Simulation summary

Formula, Symmetry, Method, Volume [Å³/atom], lab value
HgF2, Fm-3m, DFT-LDA, 13.5, volume = 14.17 Å³/atom (diffraction)
ferruccite (sodium borofluoride), Cmcm, vdW-DF2, 12.2, volume = 12.11 Å³/atom (diffraction)
VAu2, Cmcm, B3LYP, 18.1, volume = 15.93 Å³/atom (diffraction)
chalcopyrite copper thiogallate, -, r2SCAN meta-GGA, 18.6, volume = 18.75 Å³/atom (diffraction)
PdH, Fm-3m, SCAN, 8.5, volume = 8.52 Å³/atom (diffraction)
PbFCl-type bismuth(III) oxybromide, -, HSE06 hybrid DFT, 23.3, volume = 20.64 Å³/atom (diffraction)
YNiGe3, Cmmm, revPBE, 18.6, -
D019 Sc3In, -, LAK, 24.1, volume = 23.13 Å³/atom (diffraction)
Nd3Ni13B2, P6/mmm, vdW-DF-cx, 12.9, volume = 13.14 Å³/atom (diffraction)
LaAgSb2, P4/nmm, DFT (PBE), 26.9, -
α-MoO3, Pnma, "PET-OMATPES (a learned potential that was trained on r2SCAN), at its own relaxed structure and not DFT's", 12.9, volume = 12.68 Å³/atom (diffraction)
B2 TiRu, -, vdW-DF-cx, 14.2, volume = 14.42 Å³/atom (diffraction)